Computed values

We ran HSE06 hybrid DFT on monoclinic ClKN₂Na (C2/m) and found that its theoretical band gap is 0.00 eV. When tetragonal Hf₃Sc₂Zn (P4/mmm) is calculated with vdW-DF3-opt2, the V/N is 20.6 Å³/atom. When ZrO2 (Pca21) (+1% biaxial strain in the (010) plane, other dimensions held) is calculated with DFT (PBEsol) (remark: without LO-TO splitting), the highest-frequency Γ mode without LO–TO splitting is 701 cm⁻¹. When unstrained ZrO2 (monoclinic, P21/c) is measured, the highest zone-centre phonon is 753 cm⁻¹ (powder, Raman spectroscopy). We ran r2SCAN meta-GGA on Cs2KAlH6 (Fm-3m) and found that its electron effective mass is 0.39 m₀. When rhombohedral KRhSe₂ (R3m) is calculated with HSE06 hybrid DFT, the theoretical direct band gap is 1.987 eV. We ran DD-r2SCANH on alpha-germanium selenide (Pnma) (-1.5% biaxial strain in the (001) plane) and found that its theoretical band gap is 1.34 eV. In the lab, unstrained GeSe (orthorhombic, Pnma) shows a band gap of 1.16 eV. When LiScNiSi (F-43m) (-1.2% biaxial strain in the (001) plane) is calculated with DFT (PBEsol), the min. optical phonon freq. at Γ (imag. as negative) is 221.9 cm⁻¹. We ran DFT (PBEsol) on monoclinic ordered Ge₁.₅Si₁.₅C (Cm) and found that its mean density of states in a window of roughly ±0.2 eV centred on EF is 0.115 states/eV per atom. When monoclinic AlBInP₃ (Cm) is calculated with DFT (PBEsol), the unit cell dimension a is 12.40 Å, the b-axis lattice constant is 3.656 Å, the c lattice constant is 5.408 Å, the ρ_calc is 3.693 g/cm³, the mean distance to the closest neighbouring atom is 2.143 Å and the β (conventional cell) is 115.7 °. When orthorhombic ordered ZrMoAl₀.₇₅Ga₀.₂₅ (Amm2) (+1.2% biaxial strain in the (001) plane) is calculated with PET-OMat-S (machine-learned potential), the V/N is 18.6 Å³/atom. We ran PET-OMat-S (machine-learned potential) on tetragonal BInSb₂ (P4̄m2) (+2% uniaxial strain along [100]) and found that its V/N is 26.6 Å³/atom. When WRuCoNi (Pmmm) (+3% biaxial strain in the (001) plane) is calculated with HSE06 hybrid DFT, the theoretical band gap is 0.00 eV. We ran evGW0@r2SCAN on monoclinic CdLiNaO₂ (C2/m) (+2.25% biaxial strain in the (001) plane) and found that its theoretical band gap is 2.69 eV. We ran PET-OMat-S (machine-learned potential) on Mg2NiAl3 (P63/mmc) and found that its min. optical phonon freq. at Γ (imag. as negative) is 110.8 cm⁻¹. We ran r2SCAN meta-GGA on Mg3BN3 (P4/mmm) and found that its V/N is 10.6 Å³/atom. When Mg3BN3 (P63/mmc) is measured, the volume is 12.46 Å³/atom (diffraction). We ran DFT (PBEsol) on orthorhombic In₃Ni₃Rh₃ScY₂ (Imm2) (+1% biaxial strain in the (010) plane) and found that its mean density of states in a window of roughly ±0.4 eV centred on EF is 0.666 states/eV per atom, its total energy per atom referenced to zero strain is 1.983 meV atom⁻¹ and its average of the two in-plane principal stresses (tension taken as positive) is 1.896 GPa.